HSE06+D3 gives CaZnOS (P6$_{3}$mc) a theoretical band gap of 4.18 eV. Experimentally, it has a band gap of 3.7 eV (experimental value quoted from Sambrook et al. 2007).
SCAN predicts that scheelite-type CaMoO$_{4}$ has a theoretical band gap of 3.78 eV. Experimentally, it has a band gap of 4.76 eV (single crystal, optical absorption edge).
PBE0 predicts that InSb (on the r2SCAN+rVV10 structure) has a theoretical band gap of 0.90 eV. When it is measured, the band gap is 0.17 eV (zincblende, 300 K).
revPBE+D3 predicts that fergusonite LaNbO4 (C2/c) has a theoretical band gap of 4.17 eV. Experiment gives it a band gap of 4.35 eV (monoclinic fergusonite, powder, UV-vis diffuse reflectance).
HSEsol gives CoP$_{3}$ (Im-3) a theoretical band gap of 0.00 eV. In experiments on CoP3 (Im-3), the band gap is 0.43 eV (skutterudite, 298 K).
SCAN gives InSb$_{2}$S$_{4}$Cl (C2/m) a theoretical band gap of 1.70 eV. In the lab, it shows a band gap of 1.8 eV (UV-vis diffuse reflectance).
PBE0 predicts that Zn2MoO4(SeO3) (P21) (on the r2SCAN structure) has a theoretical band gap of 6.06 eV.
RPBE predicts that perovskite GdMnO$_{3}$ has a theoretical band gap of 0.30 eV. In experiments on GdMnO3 (Pnma), the optical gap is 1.2 eV (roughly, taken as an indirect gap, at an unstated temperature, from a Tauc plot of absorption, on a sol-gel sample).
hybrid DFT (HSE06) predicts that antifluorite Rb2S (Fm-3m) has a theoretical band gap of 2.90 eV.
LC-ωPBE gives SrHfO3 (Pnma) (on the r2SCAN structure) a theoretical band gap of 11.34 eV. Experiment gives SrHfO3 (Pnma) a band gap of 6.1 eV (film, spectroscopic ellipsometry).
G₀W₀@r²SCAN predicts that SrHI$_{3}$O$_{9}$ (P2$_{1}$/c) (on the r2SCAN structure) has a theoretical band gap of 5.35 eV.
r²SCAN0 predicts that Fe$_{2}$B$_{2}$O$_{5}$ (P-1) has a theoretical band gap of 4.59 eV. As measured, it has a band gap of 3.6 eV (absorption edge from diffuse reflectance).
rVV10 predicts that Ti$_{4}$O$_{7}$ (P-1) has a theoretical band gap of 0.00 eV. When Ti4O7 (phase not stated) is measured, the optical gap is 0.25 eV (low-temperature phase, absorption onset near 5 um, optical absorption onset).
B3LYP predicts that half-Heusler TiCoSb has a theoretical band gap of 1.85 eV.
G₀W₀@r²SCAN, plus r²SCAN's shift by spin-orbit coupling predicts that bismuthinite (Bi2S3) (Pnma) (on the r2SCAN+rVV10 structure) has a theoretical band gap of 1.49 eV. When Bi2S3 (Pnma) is measured, the band gap is 1.3 eV (orthorhombic).
B3LYP gives alpha-Na$_{2}$IrO$_{3}$ a theoretical band gap of 1.33 eV. Experimentally, Na2IrO3 (C2/m) has a band gap of 0.34 eV (monoclinic layered honeycomb, single crystal, 130 K, angle-integrated photoemission with in-situ potassium deposition).